{"compound": "AlGa3BSb5", "space_group": "R3m, #160", "system": "+2% biaxial strain parallel to (0001)", "method": "PBEsol", "average volume per atom [Å3/atom]": 27}
{"compound": "Al2CuNi", "space_group": "Cmme, #67", "method": "HSE06", "lowest q = 0 optical phonon frequency ν_opt (minus sign if imaginary) [cm⁻¹]": 103.3}
{"compound": "SnCoRhBaSi", "space_group": "Imm2, #44", "method": "PBEsol", "calculated density [g cm⁻³]": 7.093, "mean nearest-neighbour distance [angstrom]": 2.566, "unit cell dimension a [angstrom]": 4.119, "lattice constant b [angstrom]": 4.134, "length of lattice vector c [angstrom]": 12.26, "⟨d⟩ from the Ba site to its 22 NNs [angstrom]": 3.737}
{"compound": "AuAsO4", "space_group": "C2/c", "method": "LDA", "calculated E_g [eV]": 1.9}
{"compound": "ZrSnSe2Te2", "space_group": "P2/m", "system": "on the lattice of TiSnSe2Te2", "method": "HSE06+D3(BJ)", "DOS within ~0.2 eV of E_F [states/eV per atom]": 0.236}
{"compound": "Hg2Cd3Te5", "space_group": "Imm2, #44", "method": "GW (G0W0 from r²SCAN)", "calculated smallest valence-to-conduction band gap at the same k-point [eV]": 0.794}
{"compound": "Al2Ga2ZnMgO8", "space_group": "Imm2, #44", "method": "PBE0", "calculated smallest valence-to-conduction band gap at the same k-point [eV]": 6.170, "median energy of optical excitations [eV]": 14.14}
{"compound": "Au (gold)", "method": "AM05", "DOS within ~0.2 eV of E_F [states/eV per atom]": 0.282, "mean Fermi speed [10⁵ m/s]": 13.45}
{"compound": "MnCu4In3", "space_group": "P3m1", "method": "r2SCAN", "DOS within ~0.2 eV of E_F [states/eV per atom]": 0.354, "spin polarisation near the Fermi level [%]": -5.32, "highest spin magnetic moment among all atomic sites [Bohr magnetons]": 4.029}
{"compound": "HfPbSe3", "space_group": "Amm2, #38", "method": "SCAN0", "calculated smallest valence-to-conduction band gap at the same k-point [eV]": 2.679, "median energy of optical excitations [eV]": 4.942}
{"compound": "MgAl2SnO6", "space_group": "P-3m1", "method": "r2SCAN", "directionally averaged hole effective mass (harmonic mean) [m_0]": 1.343}
{"compound": "Al3NiCo", "space_group": "Imm2, #44", "system": "-0.5% biaxial strain parallel to (100)", "method": "PET-OMat-S (machine-learned potential)", "energy difference ΔE with respect to the unstrained lattice [meV atom⁻¹]": 0.465, "⟨σ_∥⟩ (tension positive) [GPa]": -1.149}
{"compound": "AlBP2", "space_group": "R3m, #160", "method": "PET-MAD-S 1.6 (machine-learned potential)", "G_H [GPa]": 74.02, "Hill-averaged Young's modulus [GPa]": 180.3, "C11 [GPa]": 199.9, "C12 [GPa]": 43.44, "C13 [GPa]": 51.33, "C33 [GPa]": 278.2}
{"compound": "SnCo2Nb", "space_group": "Fm-3m, #225", "observed": "volume = 14.56 Å³/atom (diffraction)", "method": "PBEsol", "average volume per atom [Å3/atom]": 14}
{"compound": "Pd3AuY2", "space_group": "P4mm, #99", "system": "+1% [100] uniaxial strain", "method": "PET-OMat-S (machine-learned potential)", "energy difference ΔE with respect to the unstrained lattice [meV atom⁻¹]": 0.232, "uniaxial stress (tension positive) [GPa]": 0.377}
{"compound": "NbLaSr2O6", "space_group": "C2/m, #12", "method": "rVV10", "remark": "doubtful: it includes the strain energy of another functional's geometry", "formation energy per atom [eV/atom]": -3.2}
{"compound": "CuAg2NTe4", "space_group": "I-42m, #121", "method": "r2SCAN", "DOS within ~0.4 eV of E_F [states/eV per atom]": 0.621, "energy relative to the ordered I-4 structure [meV atom⁻¹]": 62.08}
{"compound": "Ag2SrTe2", "space_group": "I4/mmm, #139", "method": "LDA", "directionally averaged hole effective mass (harmonic mean) [m_0]": 0.427}
{"compound": "HfSi3C4", "space_group": "Amm2, #38", "system": "Pm atomic arrangement", "method": "GFN1-xTB (tight binding)", "calculated E_g [eV]": 1.2}
{"compound": "AuGa2InP4", "space_group": "P-42m, #111", "method": "PBEsol+D3", "DOS within ~0.2 eV of E_F [states/eV per atom]": 0.416}
{"compound": "beta-cristobalite SiO2", "space_group": "I-42d", "system": "+4.5% shear strain between [100] and [001]", "observed": "unstrained SiO2 (P42/mnm): optical gap = 8.75 eV (single crystal, 290 K, optical absorption threshold)", "method": "HSE06", "calculated smallest valence-to-conduction band gap at the same k-point [eV]": 7.545, "energy difference ΔE with respect to the unstrained lattice [meV atom⁻¹]": 2.785, "shear stress [GPa]": 1.438}
{"compound": "C40 tantalum disilicide", "space_group": "P6422, #181", "method": "HSE06", "DOS within ~0.2 eV of E_F [states/eV per atom]": 0.260}
{"compound": "CdV2S6", "space_group": "C2/m", "method": "PBEsol+DMFT", "long-time d-shell moment in the paramagnet (maximum over sites) [Bohr magnetons]": 0.163, "highest instantaneous on-site magnetic moment of the d electrons [Bohr magnetons]": 1.752, "mass enhancement m*/m": 1.169}
{"compound": "Bi2O2Se", "space_group": "I4/mmm", "system": "-1.5% uniaxial strain along [100]", "observed": "unstrained Bi2O2Se (body-centred tetragonal, I4/mmm): electron mass = 0.14 m_e (single crystal, in the basal plane, 10 K, ARPES)", "method": "LAK", "remark": "doubtful: the result may have an error that comes from the set-up or the analysis", "conduction-band effective mass [m_0]": 0.20}
{"compound": "ZrNbS4", "space_group": "P2/m", "method": "HSE06+D3(BJ)", "formation energy per atom [eV/atom]": -1.5}
{"compound": "GaNiMgO4", "space_group": "Imma, #74", "system": "-0.5% biaxial strain parallel to (100)", "method": "BEEF-vdW", "magnetization M [Bohr magnetons per atom]": 0.1}
{"compound": "Mn5Pt4Au", "space_group": "P4/mmm", "method": "r2SCAN", "remark": "not the ground state", "magnetization M [Bohr magnetons per atom]": 2.2}
{"compound": "AlIr3WMo2Ge2", "space_group": "Pm, #6", "method": "SevenNet-0 (machine-learned potential)", "average volume per atom [Å3/atom]": 16}
{"compound": "RbMgCuTe2", "space_group": "I-4m2", "system": "+3% uniaxial strain along [110]", "method": "HSE06", "conduction-band effective mass [m_0]": 0.19}
{"compound": "CsGaSe2", "space_group": "Immm", "system": "at 8 GPa", "method": "HSE06", "strong-absorption onset (α = 10 μm⁻¹) [eV]": 3.906, "reflectivity R(λ = 589 nm) [%]": 17.21, "optical constant n at 589 nm": 2.418, "extinction coefficient κ (λ = 589 nm)": 0.000, "optical constant n at 193 nm": 2.775, "extinction coefficient κ (λ = 193 nm)": 1.742}
{"compound": "HgPb2S2Cl2", "space_group": "C2/m, #12", "system": "+3% biaxial (001) strain at constant perpendicular cell length", "method": "SG4", "calculated E_g [eV]": 2.1}
{"compound": "NbPbO3", "space_group": "Pm-3m, #221", "method": "LDA", "average volume per atom [Å3/atom]": 13}